Calculated properties

When C12H11N3O in P21 is calculated with HSE, the calculated band gap is 2.9 eV.
When the strontium iron vanadium oxide Sr3Fe2VO9 in P-3m1 is calculated with r2SCAN+U, the calculated band gap is 0.0 eV.
When the sodium platinum iridium sulfide Na2PtIr2S6 in C2/m is calculated with HSE, the calculated band gap is 1.9 eV.
We ran HSE on the sodium cobalt selenide Na6CoSe4 in P63mc and found that its calculated band gap is 2.8 eV.
We ran HSE on the Mn-Fe-Sn compound Mn2FeSn3 in Cmmm and found that its calculated band gap is 0.0 eV.
When the potassium thallium bromide KTlBr2 in P4/mmm is calculated with HSE, the calculated band gap is 3.1 eV.
When C6H9N3OS in P21/c is calculated with HSE, the calculated band gap is 4.2 eV.
When the zirconium oxide Zr3O2 in R-3c is calculated with HSE, the calculated band gap is 0.0 eV.
Experimentally, SrMnO3 (4H hexagonal perovskite, P63/mmc) has a band gap of 2.5 eV (film, UV-Vis transmission). We ran HSE on cubic perovskite SrMnO3 and found that its calculated band gap is 1.9 eV.
When V7S8 in P-1 is calculated with HSE, the calculated band gap is 0.7 eV.
When RbY(SeO4)2 in P-3m1 is calculated with r²SCAN, the calculated band gap is 4.8 eV.
We ran HSE on the cesium actinium plutonium oxide Cs2AcPu2O7 in P1 and found that its calculated band gap is 2.3 eV.
We ran r²SCAN on the niobium oxide Nb7O13 in P-1 and found that its calculated band gap is 0.0 eV.
We ran r²SCAN on the thallium magnesium gallium fluoride TlMgGaF6 in Imma and found that its calculated band gap is 5.9 eV.
We ran HSE on La4VOSe6 in P63mc and found that its calculated band gap is 2.9 eV.
We ran HSE on the barium aluminum hydride BaAlH5 in Pna21 and found that its calculated band gap is 3.6 eV.
When the barium platinum silicide BaPt6Si4 in P1 is calculated with r²SCAN, the calculated band gap is 0.0 eV.
We ran HSE on NiRuIn2 in P4/mmm and found that its calculated band gap is 0.0 eV.
When the yttrium scandium telluride Y3ScTe4 in Cmmm is calculated with HSE, the calculated band gap is 0.0 eV.
We ran r2SCAN+rVV10 on NiC2N2H4S4 in P21/c and found that its calculated band gap is 1.5 eV.
When Y6C3OS2 in C2/m is calculated with HSE, the calculated band gap is 0.3 eV.
When NiZr2Se4 in Cm is calculated with HSE, the calculated band gap is 0.4 eV.
We ran HSE on K3Cu3Ta2Se8 in C2/c and found that its calculated band gap is 2.7 eV.
When the lithium uranium iodide LiUI6 in P-31m is calculated with HSE, the calculated band gap is 1.7 eV.